When Cr1 Rh4 [I4/m] (-3% (001) biaxial strain, out-of-plane dimension fixed) is calculated with r²SCAN, the mean nearest-neighbor separation is 2.584 Å, the distance from chromium to the closest atom in its first coordination shell is 2.584 Å and the maximum first-shell bond length around chromium is 2.653 Å.
We ran HSE on As4 In8 N3 Sb1 [P3m1] (remark: doubtful: it includes the strain energy of another functional's geometry) and found that its E_form is 0.08 eV/atom.
When C10H8 [P21/c] is calculated with r2SCAN+D3(BJ) (remark: doubtful), the unit-cell edge length a is 7.728 Å. When it is measured, a = 5.708, b = 9.068, c = 14.421 Å (single crystal, 173 K, single-crystal X-ray diffraction, on the paper's own axes).
We ran r²SCAN on N2 Ru1 V1 Zr1 [R3m] and found that its electronic DOS in a window of about ±0.2 eV centered on the Fermi energy is 0.499 states/eV per atom, its degree of spin polarisation around EF is 27.94 % and its maximum local spin moment is 1.833 μB.
When Ag1 Li1 S4 Sc2 [Ima2] is calculated with HSE, the computed band gap Eg is 1.83 eV.
When Cu1 Te2 Zn1 [P3m1] is calculated with LDA, the computed band gap Eg is 0.00 eV.
When Pd1 V5 [P4/mmm] is calculated with r²SCAN, the unit-cell edge length a is 3.002 Å, the lattice constant c is 9.026 Å, the density is 7.374 g cm⁻³, the mean nearest-neighbor separation is 2.563 Å, the distance from vanadium to the closest atom in its first coordination shell is 2.523 Å and the maximum first-shell bond length around vanadium is 3.002 Å.
When Nb3CrAl2Si2 [P3m1] is calculated with HSE, the average volume per atom is 16.5 Å³/atom.